Calculated properties

Q: What does WC give for C3Nb2Ta in Immm, No. 71?
A: The DOS within ~0.2 eV of EF is 0.327 states/eV per atom.

Measurements on WSeS (P3m1) find an optical gap of 1.84 eV (film, 1 layer, photoluminescence band centre).
Task: estimate the optB88-vdW result for WSeS (tungsten sulfoselenide) in P-3m1, No. 164.
Answer: theoretical band-gap energy 0.8 eV

Q: What does PBEsol give for Mg2Cd2Se3S in Cm?
A: The compression modulus is 52 GPa.

Task: estimate the PBEsol result for CdSe3TeZn3 in R3m, No. 160.
Answer: formation energy from the elements -0.6 eV/atom

Q: What does rSCAN give for the Cd2HgS2Se(11-20) surface in P3m1, No. 156 (8.4 Å film)?
A: The conduction band minimum below the vacuum level is 4.5 eV.

Task: estimate the PBEsol result for the Ag2IInN2(100) surface in I-4m2, No. 119 (6.4 Å film).
Answer: mean distance to the closest neighbouring atom 2.291 Å, slab thickness d between the centres of the outermost atoms 4.358 Å and shortest interatomic distance 2.080 Å

Task: estimate the PBEsol result for the α-cristobalite germanium dioxide(001) surface (5.4 Å film).
Answer: conduction band minimum below the vacuum level 5.9 eV

Q: What does r²SCAN give for a (111) slab of Ba (barium) in Fm-3m, No. 225 (7.1 Å film)?
A: The DOS within ~0.2 eV of EF is 2.080 states/eV per atom.

Task: estimate the PBE result for Gd4Lu3O12Sc in P-1, No. 2.
Answer: cell volume per atom 14 Å³/atom

Experimentally, bulk SiO2 (P42/mnm) has an optical gap of 8.75 eV (single crystal, 290 K, optical absorption threshold).
Task: estimate the HSE06@PBE result for the rutile-type silica(100) surface (10.5 Å film).
Answer: theoretical band-gap energy 6.5 eV

In the lab, Bi (phase not stated) shows a mean surface energy of 0.55 J/m² (523 K, approximate value).
Q: What does PET-OMat-S (machine-learned potential) give for the (11-20) surface of rhombohedral Bi in R-3m (4.6 Å film)?
A: The γ_surf is 0.3 J/m^2.

Q: What does r²SCAN give for MoOSe in P213, No. 198?
A: The cell volume per atom is 15 Å³/atom.

Q: What does PBE give for the CHf2N2Ti(010) surface in Imm2, No. 44 (4.5 Å film)?
A: The E_vac − EF is 2.5 eV.

In experiments on Sn (I41/amd), the mean surface energy is 0.68 J/m² (at the melting point).
Task: estimate the PBEsol result for the beta-tin(110) surface (16.5 Å film).
Answer: γ_surf 0.7 J/m^2

Q: What does PBE give for the FeNi(11-20) surface in P-6m2, No. 187 (4.9 Å film)?
A: The E_vac − EF is 3.7 eV.

Task: estimate the PBEsol result for the AsCd(001) surface in Pbca, No. 61 (8.0 Å film).
Answer: conduction band minimum below the vacuum level 3.9 eV

Q: What does PBEsol give for the GeO4Ti(010) surface in Cmmm, No. 65 (12.9 Å film)?
A: The valence band maximum below the vacuum level is 7.8 eV.

In experiments on undoped Ba2ZrTiO6 (alloy, Pm-3m), the band gap is 3.3 eV (diffuse reflectance).
Task: estimate the r²SCAN result for a neutral Ti vacancy in Ba2ZrTiO6 in Fm-3m (40-atom cell) (remark: doubtful: the moment doesn't fit the electron count, so bands are partly filled on this k-mesh).
Answer: theoretical width of the largest electronic gap close to EF 1.862 eV and theoretical HOMO-LUMO gap 0.000 eV

Q: What does r²SCAN+rVV10 give for Te incorporated on the Br sublattice in SrHBr (strontium hydride bromide) in P4/nmm, No. 129 (1 in 16)?
A: The substitution energy is 3.3 eV.

Q: What does GFN1-xTB (tight binding) give for Ge4PbSi2Sn in Cm, No. 8?
A: The elastic Debye temperature θD is 259.2 K.

Q: What does PBE+D3(BJ) give for CdGeAs2 in Amm2 (remark: doubtful: the average over energy may be far from the value at the Fermi level itself, and can even change the other way)?
A: The DOS within ~0.4 eV of EF is 0.289 states/eV per atom.

Task: estimate the PET-OMat-S (machine-learned potential) result for Au2Fe3Ni3 in P2/m, No. 10.
Answer: G_Hill 50.64 GPa, aggregate Young's modulus Y (VRH) 137.5 GPa and highest Gamma-point phonon wavenumber of the calculated cell 264.2 cm⁻¹

Q: What does HSEsol give for the Li2MgPb(0001) surface in P63/mmc, No. 194 (4.3 Å film)?
A: The theoretical band-gap energy is 0.7 eV.

Q: What does PBE give for the (001) surface of rock-salt ZrN in Fm-3m (9.2 Å film)?
A: The DOS within ~0.2 eV of EF is 0.451 states/eV per atom.